Calculated properties

formula  space group  method  result  expt.
Tl4ScOsO4F4  Cmmm  HSE06  computed direct gap Eg^dir 2.23 eV  -
ordered Cd0.2Zn0.8Te  R3m  HSE06+D3  computed direct gap Eg^dir 2.02 eV; D_calc 5.85 g/cm3; formation energy with respect to competing phases 12 meV/atom  -
Sr2CuNiCoFeN4  P-1  r²SCAN  computed direct gap Eg^dir 0.18 eV  -
ScGaSiO5  P4mm  r²SCAN  computed direct gap Eg^dir 2.96 eV  -
zincblende beryllium oxide  -  HSE06  computed direct gap Eg^dir 9.57 eV  BeO (wurtzite, P63mc): band gap = 10.6 eV
NaBaTaReO6  P42/mmc  HSE06  computed direct gap Eg^dir 2.50 eV; D_calc 8.17 g/cm3; formation energy with respect to competing phases 22 meV/atom  -
Mn3SiSe5  C222  r2SCAN+rVV10  computed direct gap Eg^dir 2.00 eV  -
Ba2SrAl2N4  P2/c  r²SCAN  computed direct gap Eg^dir 2.10 eV  -
CsGa3Te8Cl12  Pm  HSE06  computed direct gap Eg^dir 1.35 eV; bandgap calculated with spin–orbit coupling (SOC) 1.25 eV  -
AuGeNbO5  P3  r²SCAN  computed direct gap Eg^dir 1.28 eV  -
BiVO4  Cc  r²SCAN  computed direct gap Eg^dir 2.85 eV  -
BaHfSeS2  Pnma  r2SCAN+rVV10  computed direct gap Eg^dir 1.30 eV  -
CrTeI  P3m1  HSE06  computed direct gap Eg^dir 1.68 eV  -
2H alpha-indium(III) selenide  -  HSE06  computed direct gap Eg^dir 1.46 eV; bandgap calculated with spin–orbit coupling (SOC) 1.30 eV  In2Se3 (phase not stated): smallest direct gap = 1.42 eV (direct), band gap = 1.3 eV (indirect, bulk)
AlPO4 (aluminum phosphate)  Imma  HSE06  computed direct gap Eg^dir 7.19 eV  -
Zr2SnO5 (zirconium tin oxide)  P4/mmm  r2SCAN+rVV10  computed direct gap Eg^dir 1.84 eV  -
CeVO4  P2/c  HSE06  computed direct gap Eg^dir 1.38 eV  CeVO4 (I41/amd): band gap = 1.8 eV (powder, diffuse reflectance)
Na2BeS2 (sodium beryllium sulfide)  Ibam  HSE06  computed direct gap Eg^dir 4.77 eV; D_calc 2.15 g/cm3; formation energy with respect to competing phases -24 meV/atom  -
Sc2V2O7  Fd-3m  HSE06  computed direct gap Eg^dir 2.68 eV  -
Ge2SiO6  Pnnm  HSE06  computed direct gap Eg^dir 4.77 eV; D_calc 5.68 g/cm3; formation energy with respect to competing phases 81 meV/atom  -
ordered Ga1.5Al0.5O3  P63/mcm  r²SCAN  computed direct gap Eg^dir 2.72 eV  Ga1.5Al0.5O3 (alloy, monoclinic beta, C2/m): band gap = 5.15 eV (film, XPS energy loss onset)
BiCoGeO5  Pm  r2SCAN+U+rVV10  computed direct gap Eg^dir 1.76 eV  -
ScSbS3  R-3  r2SCAN+rVV10  computed direct gap Eg^dir 1.37 eV  -
MgO (magnesium oxide)  -  r²SCAN  computed direct gap Eg^dir 5.68 eV  band gap = 7.67 eV (ground-state structure, not zinc-blende; at Γ)